DFT-r2SCAN run on CdMg3Te3S in R3m finished: one-third of the trace of the high-frequency dielectric tensor = 5.260, static refractive index n(0) averaged over directions = 2.293, optical anisotropy Δn (n_e − n_o) = -0.046
DFT-PBEsol run on Sr2Cs2PAs in P4mm (remark: doubtful) finished: one-third of the trace of the high-frequency dielectric tensor = 6.246, static refractive index n(0) averaged over directions = 2.499
DFT-r2SCAN run on K4RbCsTe2H2 in I4/mmm, uniaxial strain ε = -1.5% along [110] finished: one-third of the trace of the high-frequency dielectric tensor = 3.634, static refractive index n(0) averaged over directions = 1.906
r²SCAN+D3(BJ) run on Lu2Ge2O7 in C2/m finished: one-third of the trace of the high-frequency dielectric tensor = 3.332, static refractive index n(0) averaged over directions = 1.825
DFT-PBEsol run on GaAlNaLiS4 in I-4 finished: one-third of the trace of the high-frequency dielectric tensor = 4.538, static refractive index n(0) averaged over directions = 2.130, optical anisotropy Δn (n_e − n_o) = 0.024
DFT-PBEsol run on SnIrV in F-43m (remark: doubtful) finished: one-third of the trace of the high-frequency dielectric tensor = 33.09, average κ_L at 300 K = 13.11 W/m·K, directionally averaged lattice thermal conductivity at 300 K without isotope scattering = 13.25 W/m·K, static refractive index n(0) averaged over directions = 5.752
DFT-PBEsol run on AuSrBaAs in F-43m (remark: doubtful) finished: one-third of the trace of the high-frequency dielectric tensor = 23.10, average κ_L at 300 K = 0.834 W/m·K, directionally averaged lattice thermal conductivity at 300 K without isotope scattering = 0.834 W/m·K, static refractive index n(0) averaged over directions = 4.806
DFT-PBEsol run on CsVOBrCl3 in P1, +2% biaxial strain in the (100) plane, other dimensions held (remark: doubtful) finished: one-third of the trace of the high-frequency dielectric tensor = 3.510, static refractive index n(0) averaged over directions = 1.873
r²SCAN+D3(BJ)-ATM run on ZnCN2 in I-42d finished: one-third of the trace of the high-frequency dielectric tensor = 3.467, static refractive index n(0) averaged over directions = 1.862, optical anisotropy Δn (n_e − n_o) = 0.445
DFT-PBEsol run on Zn2Cd2S3Se in Cmm2 (remark: doubtful) finished: one-third of the trace of the high-frequency dielectric tensor = 6.637, static refractive index n(0) averaged over directions = 2.576
r²SCAN+D3(BJ)-ATM run on SnZn2O4 in I-42m finished: one-third of the trace of the high-frequency dielectric tensor = 3.946, static refractive index n(0) averaged over directions = 1.986; vs measured: SnZn2O4 (Fd-3m): electronic permittivity = 4.13 (film, optical reflectance), refractive index = 2
DFT-PBEsol run on NaLiSrSe2 in P3m1 finished: one-third of the trace of the high-frequency dielectric tensor = 4.678, static refractive index n(0) averaged over directions = 2.163, optical anisotropy Δn (n_e − n_o) = -0.016
DFT-r2SCAN run on RbHgBiBr3Cl3 in P1 finished: one-third of the trace of the high-frequency dielectric tensor = 3.233, static refractive index n(0) averaged over directions = 1.798
r²SCAN+D3(BJ) run on HgLiFrSe2 in I-4m2 (remark: doubtful) finished: one-third of the trace of the high-frequency dielectric tensor = 5.849, static refractive index n(0) averaged over directions = 2.418
DFT-r2SCAN run on TaLaBa2Se6 in R-3 (remark: doubtful) finished: one-third of the trace of the high-frequency dielectric tensor = 8.751, static refractive index n(0) averaged over directions = 2.958
DFT-PBEsol run on Mg3BeTe4 in P-43m finished: one-third of the trace of the high-frequency dielectric tensor = 6.149, static refractive index n(0) averaged over directions = 2.480, optical anisotropy Δn (n_e − n_o) = 0.000
r²SCAN+D3(BJ) run on GaRbPH in P6_3mc finished: one-third of the trace of the high-frequency dielectric tensor = 5.805, static refractive index n(0) averaged over directions = 2.409, optical anisotropy Δn (n_e − n_o) = -0.488
DFT-r2SCAN run on Mg2Ca2PAsI2 in P2/m finished: one-third of the trace of the high-frequency dielectric tensor = 5.933, static refractive index n(0) averaged over directions = 2.436
DFT (LDA) run on Li2O in P4_2/mnm, (110) in-plane biaxial strain of -2.4% finished: one-third of the trace of the high-frequency dielectric tensor = 3.030, static refractive index n(0) averaged over directions = 1.741; vs measured: unstrained Li2O (Fm-3m): electronic permittivity = 2.68 (infrared reflectivity), refractive index = 1.64 (at 590 nm)
DFT-PBEsol run on La2SeSCl2 in Pmn2_1 finished: one-third of the trace of the high-frequency dielectric tensor = 6.917, static refractive index n(0) averaged over directions = 2.630
DFT-PBEsol run on SnCuScS3 in Ama2 (remark: doubtful) finished: one-third of the trace of the high-frequency dielectric tensor = 12.83, static refractive index n(0) averaged over directions = 3.582
N12 run on Cd4BeS5 in I-4, at 2 gigapascals finished: one-third of the trace of the high-frequency dielectric tensor = 5.645, static refractive index n(0) averaged over directions = 2.376, optical anisotropy Δn (n_e − n_o) = 0.011
DFT (LDA) run on zinc-blende AlP, applied [110]–[001] shear of +4.5% finished: one-third of the trace of the high-frequency dielectric tensor = 8.454, static refractive index n(0) averaged over directions = 2.908; vs measured: unstrained AlP (F-43m): electronic permittivity = 7.54; unstrained AlP (zincblende, F-43m): refractive index = 3 (at 500 nm)
r²SCAN+D3(BJ)-ATM run on ilmenite-type NbLiO3 finished: one-third of the trace of the high-frequency dielectric tensor = 4.183, static refractive index n(0) averaged over directions = 2.045, optical anisotropy Δn (n_e − n_o) = -0.387; vs measured: NbLiO3 (R3c): electronic permittivity = 4.5 (single crystal, at 1060 nm, square of refractive index at 1.06 um), refractive index = 2.286 (single crystal, n0), size of the birefringence = 0.09 (single crystal, at 589 nm)